{"formula": "cadmium chromium sulfide thiospinel", "case": "non-spin-polarized", "xc": "LDA", "average volume per atom [Å³/atom]": 17.1, "experimental value": "CdCr2S4 (Fd-3m): volume 19.05 Å³/atom (diffraction)"}
{"formula": "wurtzite InAs", "sg": "P63mc", "case": "-1% biaxial strain in the (0001) plane", "xc": "GGA-PBE", "average volume per atom [Å³/atom]": 29.2, "experimental value": "unstrained InAs (F-43m): volume 27.79 Å³/atom (diffraction)"}